First-principles data

Experiment gives NbSe2 (P-6m2) a volume of 21.56 Å³/atom (diffraction). Calculations on cubic NbSe2 (#205) with LDA yield a volume of 20.9 A^3/atom.
Measurements on YOCl (P4/nmm) find a volume of 16.75 Å³/atom (diffraction). Calculations on orthorhombic YOCl (#59) with rev-vdW-DF2 yield a volume of 21.7 A^3/atom.
With N12, we obtain for tetragonal Ni5CuGa4 (#123) a volume of 11.7 A^3/atom.
In experiments on BP (F-43m), the electron mass is 0.67 m_e (zincblende, 300 K). Calculations on zinc blende BP with LDA yield a CBM effective mass of 0.31 m0.
With PET-OMat-S (machine-learned potential), we obtain for KZnSbBr2Cl4 (C2) (remark: without LO-TO splitting) a highest optical phonon frequency at Γ of 226 cm^-1.
Calculations on cubic SrMgZrVO6 (#216) with r2SCAN yield an E_f of -2.94 eV/atom.
Calculations on orthorhombic W3MoSi2 (#42) (-2% strain applied along the [100] axis) with r2SCAN yield a distance from tungsten to the furthest atom in its first coordination sphere of 3.207 angstrom and a ⟨ε_⊥⟩ of 0.569 %.
Calculations on monoclinic Zr3MoSe2Te6 (#10) with mBEEF yield a DOS within ~0.4 eV of E_F of 0.506 states/eV per atom.
Calculations on monoclinic ZnHgSe2 (#11) with LDA yield a B_0 of 27 GPa.
With r2SCAN, we obtain for D03 Cu3Al (biaxially strained by -1.5% in the (110) plane) a DOS within ~0.2 eV of E_F of 0.251 states/eV per atom, a mean Fermi velocity ⟨v_F⟩ of 12.31 10⁵ m/s, a strain energy of 5.756 meV per atom and a mean in-plane normal stress in the tension-positive convention of -4.939 GPa.
Calculations on arsenopyrite-type RhSb2 with PET-MAD-S 1.6 (machine-learned potential) yield an E_f of -0.51 eV/atom.
With PBEsol+DMFT, we obtain for rhombohedral Y2ScRu9 (#166) (in the Y2ScFe9 lattice) a highest long-lived on-site d-electron moment in the paramagnetic (PM) phase of 0.278 μ_B, a maximum instantaneous local moment of a d shell of 1.567 μ_B and a ratio of the quasiparticle effective mass to the band mass of 1.246.
With r2SCAN, we obtain for Ir2Ni2Cu2AlGa5 (I4mm) a volume of 13.0 A^3/atom.
Calculations on orthorhombic V6MnCo (#65) (biaxially strained by -0.75% in the (010) plane) with r2SCAN yield a volume of 12.1 A^3/atom.
With PBEsol, we obtain for orthorhombic Mo2Ag3Co3 (#38) a theoretical density of 10.27 g/cc, an average nearest-neighbor distance ⟨d_NN⟩ of 2.471 angstrom, a unit cell dimension a of 4.314 angstrom, a unit cell dimension b of 5.344 angstrom, a cell length c of 9.712 angstrom and a mean Ag-site bond distance (CN = 12) of 2.743 angstrom.
With BEEF-vdW, we obtain for Ga6Se3S2 (R-3m) a DOS within ~0.4 eV of E_F of 0.192 states/eV per atom.
Calculations on Pt2In (Fm-3m) (at 15 GPa) with PBEsol yield a calculated E_gap of 0.00 eV.
With PBEsol, we obtain for Ta9Nb2 (C2/m) a volume of 17.7 A^3/atom.
Calculations on rhombohedral Ca2TiRh3 (#166) with PET-OMat-S (machine-learned potential) yield a volume of 18.6 A^3/atom.
Calculations on LiBa4TaNb2O12 (I4/mmm) with vdW-DF-C09 (remark: doubtful: it includes the strain energy of another functional's geometry) yield an E_f of -3.33 eV/atom.
Experiment gives BaSi2 (P-3m1) a volume of 25.20 Å³/atom (diffraction). With PET-OMAD-S (machine-learned potential), we obtain for trigonal BaSi2 (#164) a volume of 24.6 A^3/atom.
With HSE06+D3(BJ), we obtain for triclinic C4H5NO4Se (#2) (+2.4% strain applied along the [010] axis) a calculated lowest direct band-gap energy E_dir of 4.772 eV.
With HSE06, we obtain for NbRuCoIr (F-43m) a magnetic moment per atom of 0.81 Bohr magnetons per atom.
With r2SCANh, we obtain for Al2Te2S3 (C2/m) (on the lattice of Ga2Te2S3) a calculated lowest direct band-gap energy E_dir of 1.687 eV.
With PBEsol, we obtain for trigonal Pr2O3 (#164) (biaxially strained by -2.4% in the (11-20) plane) a DOS within ~0.2 eV of E_F of 2.200 states/eV per atom, a spin polarisation of the electronic states near the Fermi level of 100 %, a largest atomic spin magnetic moment of 1.854 μ_B, a strain energy of 9.568 meV per atom and a mean in-plane normal stress in the tension-positive convention of -4.481 GPa.
With BEEF-vdW, we obtain for rhombohedral Te3As4 (#166) (-1.5% strain applied along the [0001] axis) (remark: doubtful: the k-mesh, or the interpolation on it, may be too coarse) a DOS within ~0.4 eV of E_F of 0.198 states/eV per atom.
Calculations on tetragonal Hf5Ag3 (#123) with PET-OMat-S (machine-learned potential) yield a minimum optical phonon frequency ω_min at the Γ point (imaginary modes negative) of 41.25 cm^-1.
Calculations on trigonal Ta4Sb2AsP (#164) with WC yield a calculated E_gap of 0.00 eV.
With PBEsol, we obtain for tetragonal K2BaPtO4 (#119) (biaxially strained by +2% in the (001) plane) a DOS within ~0.2 eV of E_F of 1.397 states/eV per atom, a strain energy of 7.256 meV per atom and a mean in-plane normal stress in the tension-positive convention of 3.335 GPa.
Calculations on orthorhombic SiI3At (#31) with r2SCAN+D3(BJ) yield a volume of 44.5 A^3/atom.
Calculations on orthorhombic MnFePdNi (#47) with PBEsol yield a magnetic moment per atom of 0.00 Bohr magnetons per atom.
Calculations on hexagonal ZrCo6Si6 (#191) ([1-100]–[0001] shear strain: +2.25%) with r2SCAN yield a DOS within ~0.4 eV of E_F of 0.536 states/eV per atom, a strain energy of 2.473 meV per atom and a shearing stress of 2.977 GPa.